Computed values

compound & space group & case & experimental value & method & result \\
\hline
VW & Pm-3m & - & - & PBEsol & compression modulus 266 GPa \\
Si7C5Ge2 & R3m & at 4 GPa & - & HSE06 & theoretical VBM–CBM gap 0.00 eV \\
tetragonal Na₄TeO₅ & I4, tetragonal & (110)-plane biaxial strain: +0.5% & - & HSE06 & theoretical VBM–CBM gap 3.57 eV \\
tetragonal SrPd₂CdAl & I4̄m2, tetragonal & - & - & rSCAN & E_f -0.56 eV atom⁻¹ \\
tetragonal CaSrZr₂O₆ & I4̄2m, tetragonal & P = 4 GPa & - & r2SCAN & average volume per atom 13.2 A^3/atom \\
Cd2As3I & C2/c & -1% biaxial strain in the (010) plane & unstrained Cd2As3I (C2/c): volume = 26.35 Å³/atom (diffraction) & r2SCAN & average volume per atom 26.9 A^3/atom \\
VWSi2C4 & P3m1 & - & - & HSE06 & theoretical VBM–CBM gap 0.00 eV \\
rhombohedral BaCu₄As₂ & R3̄m, rhombohedral & +1.6% (0001) biaxial strain, out-of-plane dimension fixed & - & PBEsol & theoretical VBM–CBM gap 0.00 eV \\